LuLi3O3 (R-3c) by DFT (r2SCAN) => volume 11.6 Å^3/atom
Gd2InSn (I4/mmm) by DFT (r2SCAN) => volume 26.8 Å^3/atom
γ-FeO2H (Cmcm) by r2SCAN+U => volume 8.8 Å^3/atom; vs experimental value: volume 9.26 Å³/atom (diffraction)
TaFe2Te4 (I-42m) by DFT (r2SCAN) => volume 31.5 Å^3/atom
Bi2GaCaBa4 (I4/mcm), spin-restricted by DFT (r2SCAN) => volume 40.3 Å^3/atom
WO2Cl2 (Pnma) by DFT-PBE => volume 23.9 Å^3/atom
Fe9Ti3Si4 (P4/mmm) by DFT (r2SCAN) => volume 11.1 Å^3/atom
NbTl3Te4 (P6_3) by r2SCAN+rVV10 => volume 40.7 Å^3/atom
Li2KSb (Fm-3m) by DFT-PBE => volume 23.5 Å^3/atom
ZrPa2O5S2 (P3m1) by r2SCAN+rVV10 => volume 16.6 Å^3/atom
calcite-type VBO3 by hybrid DFT (HSE06) => volume 8.9 Å^3/atom; vs experimental value: volume 8.64 Å³/atom (diffraction)
LiNa2Sb (P4/nmm) by r2SCAN+rVV10 => volume 22.6 Å^3/atom
Mo2Nb2GdH4 (I4/mmm) by DFT (r2SCAN) => volume 11.8 Å^3/atom
GaMnLi3O4 (P-42c) by DFT (r2SCAN) => volume 10.6 Å^3/atom
PbF2 (P6_3/mmc) by DFT-PBE => volume 15.8 Å^3/atom; vs experimental value: PbF2 (Fm-3m): volume 18.02 Å³/atom (diffraction)
VAlO4 (P2_1/c) by DFT (r2SCAN) => volume 16.4 Å^3/atom
Li7P5 (I-42m) by LAK => volume 16.2 Å^3/atom
TlSrPbTaO6 (R3) by DFT (r2SCAN) => volume 14.1 Å^3/atom
Yb4Mg3Al (Im-3m) by DFT (r2SCAN) => volume 27.0 Å^3/atom
Co2CaSb2 (I4/mmm) by DFT (r2SCAN) => volume 20.0 Å^3/atom
Cr5O8 (C2/m) by DFT (r2SCAN) => volume 9.7 Å^3/atom
CuK2Sb (Cmcm) by r2SCAN+rVV10 => volume 31.7 Å^3/atom
ZnLaSb (P4/nmm) by DFT (r2SCAN) => volume 26.2 Å^3/atom
defect pyrochlore Fe2CsF6 (Fd-3m) by DFT (r2SCAN) => volume 16.0 Å^3/atom; vs experimental value: Fe2CsF6 (Pnma): volume 15.69 Å³/atom (298 K, diffraction)
C4N4S4 (P-1) by r2SCAN+D4 => volume 14.3 Å^3/atom
ScRbBr3 (P6_3/mmc) by r2SCAN+rVV10 => volume 30.8 Å^3/atom
GaGe2Br4Cl3 (P-1) by r2SCAN+D4 => volume 30.7 Å^3/atom
MnNiF4 (C2/c) by r2SCAN+U => volume 11.4 Å^3/atom
Ca6N (R-3) by r2SCAN+rVV10 => volume 33.8 Å^3/atom
MnFe2GaO8H4 (P2_1) by DFT (r2SCAN) => volume 8.2 Å^3/atom
Au2WTa2Li (C2/m) by DFT (r2SCAN) => volume 16.6 Å^3/atom
Fe2LiOCl5 (Cm) by r2SCAN+U+rVV10 => volume 19.4 Å^3/atom